LDA (VWN) run on Mg2Y6Ga3Si (I4mm) finished: density of states within about 0.4 eV of the Fermi energy = 0.713 states/eV per atom
DFT (PBEsol) run on WO3 (tungsten trioxide) (Pm-3m) (remark: without LO-TO splitting) finished: ω_max(Γ) = 583 cm⁻¹
hybrid DFT (HSE06) run on K2NiF4-type Rb2ZnF4 (I4/mmm) finished: average volume per atom = 17.1 Å³ per atom
DFT (r2SCAN) run on PtPdCd (C2/m), on the lattice of PtPdIn finished: mean distance to the closest neighbouring atom = 2.803 angstrom, average of the 12 shortest interatomic distances from the Cd site = 2.877 angstrom
r2SCAN+rVV10 run on ZrMo2O8 (C2/c), -2.25% uniaxial strain along [001], other dimensions held finished: E_strain = 4.248 meV atom⁻¹, tension-positive uniaxial stress = -4.802 GPa
optB88-vdW run on Sc2PdCu (P4/mmm) finished: C13 = 82.67 GPa, C33 = 142.0 GPa, C44 = 45.69 GPa, Hill-averaged Poisson ratio = 0.333, longitudinal wave speed cL in a polycrystal = 5.012 km s⁻¹, speed of sound (shear waves, polycrystal) = 2.507 km s⁻¹
GW (G0W0@r2SCAN) run on ordered InP0.8Sb0.2 (I-4m2) finished: calculated minimum direct energy gap = 0.713 eV
DFT (r2SCAN) run on ZnO (zinc oxide) (I4/m) (remark: without LO-TO splitting) finished: ω_max(Γ) = 655 cm⁻¹ [experiment: ZnO (P63mc): highest zone-centre phonon 552 cm⁻¹ (the silent B1 mode, at 10 K, by inelastic neutron scattering, on a single crystal)]
DFT (r2SCAN) run on Ag3InGa2O6 (C2/m) finished: average volume per atom = 12.9 Å³ per atom
DFT (LDA) run on InSnSb (P3m1) finished: lowest zone-centre optic mode frequency (negative when imaginary) = 89.92 cm⁻¹
DFT (PBEsol) run on alpha-lead dioxide, +1% uniaxial strain along [100] (remark: without LO-TO splitting) finished: ω_max(Γ) = 595 cm⁻¹ [experiment: unstrained PbO2 (P42/mnm): highest zone-centre phonon 653 cm⁻¹ (Raman)]
DFT (r2SCAN) run on NaVNiAs2 (I-4m2) finished: density of states within about 0.2 eV of the Fermi energy = 0.509 states/eV per atom, G_VRH = 13.91 GPa, aggregate Young's modulus Y (VRH) = 37.59 GPa, C11 = 77.53 GPa, C12 = 54.18 GPa, C13 = 28.43 GPa